DFT results

[PBEsol] Zn4GeSiO8 (space group P3m1): θD^el = 358.6 K
[PBEsol] LuTaO4 (space group P21): θD^el = 443.2 K
[PBE] ZrNbN2 (space group P4/mmm): θD^el = 631.8 K
[r²SCAN] AlCo (space group Pm-3m), cell parameters taken from TiCo: θD^el = 444.2 K; vs measured: unstrained AlCo (Pm-3m): Debye temperature 630 K (calorimetric, adiabatic low-temperature calorimetry)
[PBE] InAuP2 (space group P-4m2): θD^el = 216.1 K
[SevenNet-0 (machine-learned potential)] SnSi5Ge6 (space group Pmm2): θD^el = 289.4 K
[PBE] LiBiTi2O6 (space group Pmm2): θD^el = 322.9 K
[SevenNet-l3i5 (machine-learned potential)] Ga6AlP2As5 (space group Cm): θD^el = 313.3 K
[PBEsol] CdSnAs2 (space group P-4m2): θD^el = 215.3 K; vs measured: CdSnAs2 (I-42d): Debye temperature 234 K (from data near 4 K, thermal conductivity)
[LDA] Mg4HgTe5 (space group Imm2) (remark: doubtful: the cell isn't fully relaxed): θD^el = 174.1 K
[PBE+D3(BJ)] InAlSb2 (space group P3m1): θD^el = 228.1 K
[PBEsol] SnSiO4 (space group P21212): θD^el = 691.3 K
[r²SCAN] Li2BiNbO6 (space group R-3): θD^el = 548.9 K
[PBE] Cs2Sn4Cl5Br5 (space group Cm): θD^el = 114.2 K
[GFN1-xTB (tight binding)] SiGe (space group I212121): θD^el = 386.9 K